Calculated properties

MS1 predicts that Ta2NbC3 (P-3m1) (remark: doubtful: it includes the strain energy of another functional's geometry) has a formation energy of -0.52 eV per atom. PBEsol gives O substituting for F (2-fold site) in Rb2TiF5 (P4/mmm) (1 in 20) a substitution energy of -0.70 eV. r²SCAN+D3(BJ) gives palladium selenide (Pd<sub>3</sub>Se<sub>4</sub>) (C2/m, No. 12) a volume of 19.3 Å³ per atom. PET-MAD-S 1.6 (machine-learned potential) predicts that Ge<sub>6</sub>TeSe<sub>5</sub> (Cm, No. 8) (remark: doubtful: it relaxed to a cell whose proportions differ from the given one's by over 8%) has a volume of 24.5 Å³ per atom. HSE06 gives Ti2CoNiGe2 (Pmc21) a formation energy of -0.58 eV per atom. optB88-vdW gives Ni substituting for Ge in A15 Mo3Ge (Pm-3n) (1 in 8) a density of states within about 0.4 eV of the Fermi level of 0.526 states/eV per atom. PBEsol gives intermetallic LaAu<sub>4</sub> (I4/mmm, No. 139) an elastic constant C33 of 153.4 GPa, an elastic constant C44 of 14.29 GPa, a Poisson's ratio (Hill average) of 0.421, a longitudinal speed of sound in a polycrystal of 3.101 km/s, a transverse speed of sound in a polycrystal of 1.148 km/s and an elastic Debye temperature of 140.8 K. r2SCAN gives Ru substituting for Zn in wurtzite ZnSe (P63mc) (1 in 18) (remark: doubtful: a missing or small moment may come from starting with too little spin, or none) a net spin moment of the cell of 2 μB and a largest spin moment on one atom of 1.422 μB. r2SCAN predicts that neutral antisite Zr on the Pd sublattice (ZrPd) in intermetallic ZrPd<sub>2</sub>Ag (P4/mmm, No. 123) (32 atoms/cell) has a mean outward shift of the defect site's first shell of neighbours of 0.065 Å and a largest shift of a host atom of 0.093 Å. vdW-DF2 predicts that a neutral Cu interstitial (Cu<sub>i</sub>) in calcium copper arsenide (CaCu<sub>8</sub>As<sub>4</sub>) (I4/m, No. 87) (26 atoms/cell) has a density of states within about 0.4 eV of the Fermi level of 0.273 states/eV per atom. r²SCAN+rVV10 gives nickel zirconium germanide (Ni<sub>2</sub>ZrGe<sub>2</sub>) (P4/nmm, No. 129) a formation energy of -0.59 eV per atom. r²SCAN+SOC gives intermetallic Nb<sub>2</sub>Mn<sub>3</sub>Pt (R-3m, No. 166) a density of states within about 0.4 eV of the Fermi level of 0.970 states/eV per atom. PET-OMat-S (machine-learned potential) gives intermetallic Fe<sub>7</sub>Ga<sub>3</sub> (C2/m, No. 12) a bulk modulus of 120 GPa. WC gives the (010) face of BiAs<sub>3</sub>Se<sub>6</sub> (P2<sub>1</sub>/m, No. 11) (7.7 Å thick) (remark: doubtful: it includes the strain energy of another functional's geometry) a surface energy of 0.43 J/m². PBEsol gives MnFe7 (I4/mmm) a lattice constant a of 3.942 Å, a lattice constant c of 11.12 Å, a density of 8.572 g/cm³, a mean distance to the nearest neighbour of 2.407 Å and a shortest distance between two atoms of 2.404 Å. PET-OMat-S (machine-learned potential) predicts that intermetallic Hf<sub>2</sub>FeCu (Fm-3m, No. 225) (remark: without LO-TO splitting) has a highest zone-center phonon frequency of 164 cm⁻¹. PET-OMat-S (machine-learned potential) predicts that intermetallic Pd<sub>2</sub>Cu<sub>5</sub> (C2/m, No. 12) has a shear modulus (Hill average) of 48.98 GPa, a Young's modulus (Hill average) of 132.8 GPa, a highest zone-centre vibration of the computed cell of 221.7 cm⁻¹, a Poisson's ratio (Hill average) of 0.355, a longitudinal speed of sound in a polycrystal of 4.729 km/s and a transverse speed of sound in a polycrystal of 2.240 km/s. r2SCAN gives the (0001) face of tantalum carbide (Ta<sub>3</sub>C<sub>2</sub>) (R-3c, No. 167) (9.9 Å thick) a mean distance to the nearest neighbour of 2.109 Å, a distance between the film's outermost nuclei of 9.289 Å and a shortest distance between two atoms of 2.040 Å. r2SCAN gives the (001) face of intermetallic Ta<sub>2</sub>Ru (I4/mmm, No. 139) (19.3 Å thick) a mean distance to the nearest neighbour of 2.721 Å, a distance between the film's outermost nuclei of 17.58 Å and a shortest distance between two atoms of 2.660 Å. HSE03 gives the (100) face of intermetallic Zr<sub>2</sub>Co<sub>2</sub>Au (P4/mbm, No. 127) (3.4 Å thick) a density of states within about 0.2 eV of the Fermi level of 0.508 states/eV per atom, a spin polarisation near the Fermi level of 20.68 % and a largest spin moment on one atom of 1.710 μB. SCAN+rVV10 gives the (11-20) face of ordered InP<sub>0.75</sub>Sb<sub>0.25</sub> (R3m, No. 160) (4.3 Å thick) an electron affinity of 3.58 eV. r2SCAN gives intermetallic Sc<sub>3</sub>CoRh<sub>2</sub>Pt<sub>6</sub> (C2/m, No. 12) (remark: doubtful) a volume of 15.3 Å³ per atom. As measured, GeS2 (amorphous) has a shear modulus of 6.06 GPa (glass, listed for glass transition range) and a Young's modulus of 20 GPa. r²SCAN+D3(BJ) gives GeS2 (P21/c) a shear modulus (Hill average) of 8.94 GPa, a Young's modulus (Hill average) of 22.74 GPa and a Poisson's ratio (Hill average) of 0.272. PBEsol gives the (010) surface of BiAlTe3 (P21/m) (8.3 Å film) an ionization potential of 5.16 eV. AM05 predicts that MgHf3Pd4 (P4/mmm) has a density of states within about 0.4 eV of the Fermi level of 0.832 states/eV per atom. HSE12s predicts that intermetallic Sc<sub>4</sub>Ir<sub>3</sub> (R-3m, No. 166) has a density of states within about 0.2 eV of the Fermi level of 0.574 states/eV per atom. HSE06 gives the (100) face of La<sub>3</sub>Fe<sub>2</sub>N<sub>3</sub>P<sub>2</sub> (I4/mmm, No. 139) (3.8 Å thick) a net magnetic moment of 0.52 μB per atom. MACE-MPA-0 (machine-learned potential) gives magnesium cadmium mercury selenide (Mg<sub>2</sub>CdHgSe<sub>4</sub>) (P3m1, No. 156) a bulk modulus of 41 GPa. r2SCAN gives a neutral Ag-site vacancy (VAg) in cesium silver fluoride (Cs<sub>2</sub>AgF<sub>5</sub>) (P4/mmm, No. 123) (32 atoms/cell) a largest spin moment on one atom of 0.403 μB. Measurements on PbS0.5Se0.5 (alloy, Fm-3m) find a band gap of 0.33 eV (300 K). HSE06 predicts that Pb2SeS (P4/nmm) has a calculated widest gap near the Fermi level of 0.790 eV and a calculated gap between filled and empty levels of 0.790 eV. WC predicts that ReMoAu10 (Imm2) has a net magnetic moment of 0.14 μB per atom. SG4 predicts that intermetallic ScPdZn<sub>4</sub> (F-43m, No. 216) has a density of states within about 0.4 eV of the Fermi level of 0.660 states/eV per atom.